formula	space group	case	lab value	theory	result
NaO2	Immm, orthorhombic	-	-	r2SCAN+rVV10	bulk modulus 39 GPa
Cs2MgTe2O6	P-3m1, trigonal	-	-	HSE06	theoretical bandgap energy 4.70 eV
BiPd6Gd	Fm-3m, cubic	-	-	PBE	E_form -0.52 eV atom⁻¹
EuSrS2	R-3m, rhombohedral	-	-	r2SCAN+rVV10	E_form -2.48 eV atom⁻¹
Hf2LuKO6	Pmc21, orthorhombic	-	-	PBE	total magnetic moment per atom 0.00 μB/atom
NaZn2AlO4	I-4	-	-	HSE06	E_form -2.04 eV atom⁻¹
β-PbO	Pbcm	-	-	r2SCAN	total magnetic moment per atom 0.00 μB/atom
ZnAu2Ca2As	Pmc21, orthorhombic	spin-restricted	-	r2SCAN	bulk modulus 68 GPa
TcOsO4	P21, monoclinic	-	-	r2SCAN	mean atomic volume 10.7 Å³/atom
GaNaS2	I-42d, tetragonal	-	-	r2SCAN	crystallographic density Dx 2.86 g/cc; energy above the lowest-energy combination of other phases -32 meV/atom; cohesive energy of the solid 3.59 eV atom⁻¹
Os2LaGe2	I4/mmm, tetragonal	-	-	r2SCAN+rVV10	E_form -0.47 eV atom⁻¹
Cs3YF6	P-1	-	-	r2SCAN	crystallographic density Dx 4.20 g/cc; energy above the lowest-energy combination of other phases 9 meV/atom; cohesive energy of the solid 4.71 eV atom⁻¹
CeK3F7	Pmn21, orthorhombic	-	-	r2SCAN+U	E_form -3.53 eV atom⁻¹
Fe2BiAcO6	Cm, monoclinic	-	-	r2SCAN	mean atomic volume 12.7 Å³/atom
CsEuNb2O7	Pmm2	-	-	r2SCAN	mean atomic volume 15.6 Å³/atom
Na2MnCl4	Pbam	-	volume 22.66 Å³/atom (diffraction)	r2SCAN+rVV10	mean atomic volume 22.0 Å³/atom
Fe3Mn3LiP4	P-6m2, hexagonal	-	-	PBE	total magnetic moment per atom 0.76 μB/atom
Ga2Os3Ge3	P-1, triclinic	-	-	r2SCAN	E_form -0.08 eV atom⁻¹
Cr2AsO6	P42/mnm, tetragonal	-	-	r2SCAN+U	mean atomic volume 9.5 Å³/atom
ReLaLi2N4	I-42m, tetragonal	-	-	PBE	theoretical bandgap energy 1.80 eV
LiZrPtAl	F-43m	-	-	r2SCAN	total magnetic moment per atom 0.00 μB/atom
Pd3KO6	Cmcm, orthorhombic	-	-	PBEsol	mean atomic volume 15.5 Å³/atom
MnNaRbI4	I-4, tetragonal	-	-	r2SCAN+U	mean atomic volume 44.1 Å³/atom
CuTbGe	P63/mmc, hexagonal	spin-restricted	-	r2SCAN	rigidity modulus 61.9 GPa; Young's modulus 153 GPa